DFT results

PBEsol gives Au$_3$NbTe$_4$ [P$\bar{4}$3m] an average volume per atom of 30 Å³/atom. r2SCAN predicts that CuCd$_2$GaTe$_4$ [I$\bar{4}$] has an average electron effective mass of 0.07 m_e. HSE06 gives NaInCl$_4$ [I$\bar{4}$] (remark: doubtful: it relaxed to a cell whose proportions differ from the given one's by over 8%) a lowest zone-centre optic mode frequency (negative when imaginary) of 36.38 cm⁻¹. mBEEF predicts that Mo3Zn [Pm-3n] has a theoretical energy band gap of 0.0 eV. HSE06 predicts that Mg$_2$Y$_3$Zn [P$\bar{3}$m1] has a DOS near E$_F$ (about ±0.2 eV) of 0.848 states/eV per atom, a Hill-averaged shear modulus G$_H$ of 32.72 GPa, a Young's modulus E in the Hill approximation of 79.96 GPa, an elastic modulus C$_{11}$ of 102.6 GPa, an elastic modulus C$_{12}$ of 26.38 GPa and an elastic modulus C$_{13}$ of 15.44 GPa. r2SCAN predicts that Fe3Mo3Ge2 [R32] has an average volume per atom of 14 Å³/atom. PBEsol predicts that Ti2AgZn [I4/mmm] has a DOS near E$_F$ (about ±0.2 eV) of 1.168 states/eV per atom, a ⟨v$_F$⟩ of 3.661 10⁵ m/s, an elastic modulus C$_{11}$ of 154.0 GPa, an elastic modulus C$_{12}$ of 99.81 GPa, an elastic modulus C$_{13}$ of 107.6 GPa and an elastic modulus C$_{33}$ of 185.8 GPa. PBEsol gives Sc$_2$TiC$_2$ [C2/c] a bulk modulus of 131 GPa. PBEsol+D3(BJ) gives sphalerite ZnTe (uniaxial strain ε = +1.6% along [111]) a ΔE vs. the undeformed cell of 1.759 meV/atom and a stress along the uniaxial loading direction (positive for tension) of 1.345 GPa. HSE06 gives Na$_3$CuCl$_4$ [I$\bar{4}$2m] a theoretical minimum vertical band gap of 3.685 eV. PET-OMAD-S (machine-learned potential) predicts that Sn$_2$Ge$_3$ [C2/m] (remark: metallic, and in good metals electrons carry most of the heat; the lattice part leaves out scattering by electrons, so may be too high) has a mean κ$_{lat}$ (T = 300 K) of 9.259 W/(m K) and a lattice thermal conductivity (κ$_{xx}$ + κ$_{yy}$ + κ$_{zz}$)/3 at 300 K with one isotope per element of 9.629 W/(m K). PBEsol gives CuAu-ordered CuInS$_2$ [P$\bar{4}$m2] an elastic modulus C$_{44}$ of 35.59 GPa, a ν$_H$ of 0.345, a polycrystalline longitudinal sound velocity of 4.801 km s⁻¹, a polycrystalline shear wave velocity of 2.333 km s⁻¹ and a Debye temperature (elastic) of 283.9 K. Experiment gives CuInS2 (chalcopyrite, I-42d) a Debye temperature of 264 K. PBEsol gives InGa$_4$As$_5$ [R3m] an elastic modulus C$_{44}$ of 33.53 GPa, a ν$_H$ of 0.257, an empirically predicted hardness H$_V$ of 5.697 GPa, a polycrystalline longitudinal sound velocity of 4.632 km s⁻¹, a polycrystalline shear wave velocity of 2.650 km s⁻¹ and a Debye temperature (elastic) of 305.0 K. r2SCAN predicts that FeGa$_2$Si [P6$_3$/mmc] (ε$_{biax}$ = -3.6% in the (0001) plane, all other strains zero) has a DOS near E$_F$ (about ±0.2 eV) of 0.347 states/eV per atom, a ΔE vs. the undeformed cell of 50.84 meV/atom and a mean biaxial stress (tension positive) of -18.62 GPa. PBEsol gives MgZn$_5$S$_3$Se$_3$ [P3m1] an average volume per atom of 21 Å³/atom. AM05 gives CsLaIn$_2$Br$_6$ [R3] a theoretical minimum vertical band gap of 2.777 eV. SCAN predicts that MgAg$_2$GeTe$_4$ [I$\bar{4}$2m] has a theoretical energy band gap of 0.2 eV. rigid-ion Morse (force field) predicts that Ba3SiO5 [I4/mcm] has an average volume per atom of 17 Å³/atom. Measurements on Ba3SiO5 (I4/mcm) find a volume of 16.62 Å³/atom (diffraction). vdW-DF3-opt2 predicts that Sc$_2$InAlN$_4$ [R3m] has an average electron effective mass of 0.44 m_e. LDA gives In$_4$HgSeTe$_2$ [P2/m] a theoretical energy band gap of 0.0 eV. r2SCAN+rVV10 predicts that PdSe$_2$ [P2$_1$/c] (ε$_{biax}$ = +1% in the (001) plane) (remark: without LO-TO splitting) has a highest phonon wavenumber at q = 0 (without LO–TO splitting) of 262 cm⁻¹. As measured, unstrained PdSe2 (orthorhombic puckered pentagonal layered, Pbca) has a highest zone-centre phonon of 271.5 cm⁻¹ (300 K, Raman). PBEsol gives HgPb$_2$I$_2$Cl$_2$ [Cm] a bulk modulus of 12 GPa. PET-OMat-S (machine-learned potential) gives LiScC [F$\bar{4}$3m] an average volume per atom of 13 Å³/atom. r2SCAN gives In$_2$Al$_5$As$_4$P$_3$ [R3m] (ε$_{biax}$ = -0.5% in the (0001) plane) a lattice strain Δd/d$_0$ of the (0001) planes of 0.259 %.